First-principles data

compound & symmetry & case & experiment & functional & calculated energy gap [eV] \\
\hline
CsHgNO$_3$Cl$_2$ & No. 194 & (10$\bar{1}$0)-plane biaxial strain: +1%, cell clamped out of plane & unstrained CsHgNO3Cl2 (P63/mmc): band gap 3.1 eV & HSE06 hybrid DFT & 4.58 \\
Ti$_3$FeRh$_2$ & No. 123 & - & - & r2SCAN meta-GGA & 0.00 \\